| crystal | symmetry | case | method | remark | result | lab value |
|---|---|---|---|---|---|---|
| Na2CdSnSSe3 | Cm | - | HSE06 | doubtful | hole mass (harmonic mean over directions) 1.371 m_e | - |
| Fe3Co4Sn2 | P-3m1 | - | PBEsol | - | volume 12.6 Å³/atom | - |
| In3Al2PSb4 | C2 | - | r²SCAN | - | hole mass (harmonic mean over directions) 0.129 m_e | - |
| In4SiO8 | C2/m | at p = 4 GPa | r²SCAN | - | mean electron mass 0.25 m_e | - |
| Pt3Co3Fe | Cm | - | PBEsol | - | net moment 1.28 μB/atom | - |
| MoW4Ta5 | P4/mmm | - | PET-MAD-S 1.6 (machine-learned potential) | without LO-TO splitting | top optical phonon 210 cm-1 | - |
| Ti2Cl3Br3 | Amm2 | - | r2SCAN+D3(BJ) | - | median energy of the optical transitions 3.645 eV | - |
| CoCl2 | Fm-3m | - | optB88-vdW | not the ground state | volume 19.1 Å³/atom | CoCl2 (R-3m): volume 21.09 Å³/atom (diffraction) |